Simulation summary

Crystal; Symmetry; Case; Theory; Remark; Result; experiment
ordered Mg0.5Zn0.5SnO3; R3; -; MACE-MPA-0 (machine-learned potential); -; volume 11.8 Å³/atom; -
KLaTi2O6; I-42m; under uniaxial strain of +1% in the [001] direction; PET-OMat-S (machine-learned potential); -; "energy relative to the unstrained cell 0.809 meV/atom; uniaxial stress, positive in tension 2.144 GPa"; -
LiBr; F-43m; -; PBEsol; -; computed band gap 4.86 eV; LiBr (rock salt, Fm-3m): band gap 7.6 eV (mostly low-temperature values)
Ag2HN; R3m; -; PBE; -; lowest optical phonon at the zone centre (negative if imaginary) -417.0 cm⁻¹; -
FeCl2; C2/m; +3% biaxial strain in the (001) plane; PBEsol; not the ground state; largest spin moment on one atom 3.373 μB; unstrained FeCl2 (R-3m): ordered moment 4.5 μB (for Fe, neutron diffraction)
AgCdVF6; P-31c; -; PBE+U; -; net magnetic moment 0.22 μB/atom; -
Ag2TaSbO6; R-3; -; PBEsol; -; computed band gap 1.67 eV; -
MgAgAs-type LuNiSb; -; -; PBE; -; volume 20.8 Å³/atom; volume 20.04 Å³/atom (diffraction)
Ti3TaO8; P2/m; on the lattice of Ti3VO8; LDA; -; largest spin moment on one atom 0.000 μB; -
hexagonal WO3; P6/mmm; -; PET-OMAD-S (machine-learned potential); -; volume 15.0 Å³/atom; volume 14.99 Å³/atom (diffraction)
CaMn2P2; P-3m1; no spin; AM05; doubtful: it includes the strain energy of another functional's geometry; energy relative to the ferromagnetic start 77.54 meV per Mn atom; -
GeS2O6; P2_1/c; -; PBEsol; doubtful; hole mass (harmonic mean over directions) 3.710 m_e; -
CuGe2SnO5; P3m1; -; rev-vdW-DF2; -; "density 5.096 g/cm³; mean distance to the nearest neighbour 2.021 Å; lattice constant a 3.173 Å; lattice constant c 15.23 Å; mean distance from the Cu site to its 3 nearest neighbours 1.833 Å"; -
WMoS2Se2; P-6m2; +3% biaxial strain in the (0001) plane, other dimensions held; GLLB-SC; -; computed smallest direct gap 0.335 eV; WMoS2Se2 (alloy, P63/mmc): optical gap 1.74 eV (nanostructure, UV-Vis absorbance)
YNi2Si2; I4/mmm; at 2 GPa; PW91; -; density of states within about 0.2 eV of the Fermi level 0.619 states/eV per atom; -
YNbO4; P2_1/c; under uniaxial strain of -1.2% in the [001] direction; PET-OMAD-S (machine-learned potential); -; "energy relative to the unstrained cell 0.773 meV/atom; uniaxial stress, positive in tension -1.587 GPa"; -